Calculations on NaLiMgCoF6 in R3 with MACE-MPA-0 (machine-learned potential) yield a volume of 12 Å³ per atom. Calculations on NiPdPt6Ge4 in Pm with DFT (r2SCAN) yield a volume of 15 Å³ per atom. With Stillinger-Weber (force field), we obtain for Cd₃S₂Te₂Zn in P3m1 a volume of 28 Å³ per atom. Calculations on In₄SSe₇Zn₂ in Pm with rev-vdW-DF2 yield a volume of 26 Å³ per atom. With DFT (LDA), we obtain for BeCd3Te2Se2 in Cmm2 a volume of 27 Å³ per atom. As measured, SrBiO2Br (Cmcm) has a volume of 20.88 Å³/atom (diffraction). With DFT (r2SCAN), we obtain for SrBiO2Br in P21/m a volume of 23 Å³ per atom. With MEAM (force field), we obtain for Co₅Cr in Amm2 a volume of 11 Å³ per atom. With r²SCAN+D3(BJ), we obtain for Ba₃O₈Pb₅ in I4mm a volume of 20 Å³ per atom.